Simulation summary

With vdW-DF2, we obtain for monoclinic V8NiPd2Pt [No. 12] an atomic volume of 14.6 A^3/atom.
Calculations on hexagonal Mg4IrCuGe2 [No. 187] with MACE-MPA-0 (machine-learned potential) yield a Hill-averaged shear modulus G_H of 41.11 GPa, an isotropic Young's modulus in the Voigt–Reuss–Hill (VRH) scheme of 105.1 GPa, a c11 of 145.8 GPa, a c12 of 80.83 GPa, a c13 of 28.69 GPa and a c33 of 148.7 GPa.
With HSE06 hybrid DFT, we obtain for tetragonal MgIrNi2C [No. 123] a density of states within about 0.2 eV of the Fermi energy of 0.316 states/eV per atom.
With DFT (PBEsol), we obtain for rhombohedral ScIn3O6 [No. 146] (on the lattice of YIn3O6) (remark: without LO-TO splitting) a maximum zone-center phonon frequency (no LO-TO splitting) of 552 cm-1.
Calculations on monoclinic ordered WS1.5Te0.25Se0.25 [No. 8] with r2SCAN+rVV10 yield a hole conductivity effective mass (directional harmonic mean) of 0.836 mₑ.
With PET-OMat-S (machine-learned potential), we obtain for hexagonal LiCaAs [No. 194] an atomic volume of 20.9 A^3/atom.
Calculations on rhombohedral Ba2ZnGe [No. 160] with HSE12 yield an atomic volume of 38.7 A^3/atom.
Calculations on triclinic BaCu2GeS3Se [No. 1] (-1% biaxial strain in the (100) plane) with PET-OMat-S (machine-learned potential) (remark: doubtful: this method may have relaxed the cell to another structure than the given one) yield a wavenumber of the lowest-lying optical phonon at the Brillouin zone centre (negative if imaginary) of 26.95 cm-1.
Calculations on trigonal MgBe2As2 [No. 164] with r2SCAN meta-GGA (remark: without LO-TO splitting) yield a maximum zone-center phonon frequency (no LO-TO splitting) of 488 cm-1.
Calculations on monoclinic ZnSnSbP [No. 9] with N12 yield an enthalpy of formation of -0.08 eV atom⁻¹.
With r2SCAN meta-GGA, we obtain for trigonal SrPbTeO6 [No. 149] (+4.5% shear strain between [0001] and [11-20]) an ε(0) of 10.5.
With r2SCAN meta-GGA, we obtain for cubic TiMnRhGe [No. 216] (on the lattice of TiMnRhSn) (remark: doubtful) a largest on-site spin moment of 3.434 Bohr magnetons.
Calculations on hexagonal RbCdCl3 (rubidium cadmium chloride) [No. 194] (+1.5% biaxial strain in the (10-10) plane) with HSE06 hybrid DFT (remark: without LO-TO splitting) yield a maximum zone-center phonon frequency (no LO-TO splitting) of 249 cm-1.
With HSE06 hybrid DFT, we obtain for tetragonal Sc4Zr2Cr2ON [No. 139] a density of states within about 0.2 eV of the Fermi energy of 0.435 states/eV per atom, a spin polarisation of the electronic states near the Fermi level of -1.36 % and a largest on-site spin moment of 4.220 Bohr magnetons.
With r2SCAN meta-GGA, we obtain for orthorhombic Zr4RuCu [No. 65] a lattice parameter along the a axis of 4.627 angstrom, a unit-cell parameter b of 10.76 angstrom, a unit-cell parameter c of 4.622 angstrom, a crystallographic density D_x of 7.640 g/cm3, a mean nearest-neighbor separation of 2.832 angstrom and a minimum first-shell distance around Zr of 2.829 angstrom.
With rev-vdW-DF2, we obtain for tetragonal Ta3In [No. 123] (-2.4% biaxial strain in the (100) plane) an atomic volume of 18.4 A^3/atom.
With PET-OMAD-S (machine-learned potential), we obtain for tetragonal HfTiLi [No. 129] an enthalpy of formation of 0.16 eV atom⁻¹.
Calculations on trigonal Pd3MgIn2 [No. 164] with DFT (PBEsol) yield a crystallographic density D_x of 9.542 g/cm3, a mean nearest-neighbor separation of 2.763 angstrom, a lattice parameter along the a axis of 4.553 angstrom, a unit-cell parameter c of 5.557 angstrom, an average distance between In and its 8 nearest neighbours of 2.782 angstrom and an average distance between Mg and its 8 nearest neighbours of 2.793 angstrom.
With HSE12s, we obtain for 1T-vanadium diselenide (+1% uniaxial strain along [0001]) a magnetic moment per atom of 0.45 μB/atom.
With HSE06 hybrid DFT, we obtain for NaK2AgO2 [I4/mmm] an atomic volume of 21.5 A^3/atom.
With HSE06 hybrid DFT, we obtain for Zr2Ag [Immm] an enthalpy of formation of -0.11 eV atom⁻¹.
Calculations on tetragonal Cs2YbCl4 [No. 139] (at 3 GPa) with HSE06 hybrid DFT yield a change in cell volume of -11.64 %.
With HSE06 hybrid DFT, we obtain for hexagonal BaSi2 (barium disilicide) [No. 191] (-0.5% uniaxial strain along [11-20]) a wavenumber of the lowest-lying optical phonon at the Brillouin zone centre (negative if imaginary) of -117.5 cm-1.
With DFT (PBEsol), we obtain for Al2ZrO5 [Cmcm] (-0.5% biaxial strain in the (001) plane) a calculated energy band gap of 4.79 eV.
Calculations on monoclinic ordered Sr2Zn0.5Cd0.5Bi2 [No. 8] (+2.4% biaxial strain in the (001) plane) with MACE-MPA-0 (machine-learned potential) yield an atomic volume of 35.4 A^3/atom.
With r2SCAN meta-GGA, we obtain for Y2In2AlN5 [R-3m] (+1.5% shear strain between [0001] and [11-20]) a strain energy of 0.807 meV per atom and a tangential stress of 1.375 GPa.
With r2SCAN meta-GGA, we obtain for monoclinic ordered Ca2SiSe3.5S0.5 [No. 6] an atomic volume of 25.6 A^3/atom.
With PET-OMat-S+D3(BJ) (machine-learned potential), we obtain for rhombohedral NaZnTeH [No. 166] a wavenumber of the lowest-lying optical phonon at the Brillouin zone centre (negative if imaginary) of 42.98 cm-1.
With r2SCAN meta-GGA, we obtain for tetragonal ScNb2Mn3 [No. 123] (remark: doubtful: the run may have ended in a false, metastable or unconverged electronic or spin state) a wavenumber of the lowest-lying optical phonon at the Brillouin zone centre (negative if imaginary) of 94.34 cm-1.
Calculations on rhombohedral LiH3N3C3O3Cl [No. 160] with r2SCAN meta-GGA yield an atomic volume of 11.7 A^3/atom. In experiments on it, the volume is 11.57 Å³/atom (298 K, diffraction).
Calculations on VGe2 [Fddd] with HSE06 hybrid DFT yield a density of states within about 0.2 eV of the Fermi energy of 0.355 states/eV per atom.
With optB86b-vdW, we obtain for trigonal KRhTe2 [No. 164] an atomic volume of 28.0 A^3/atom.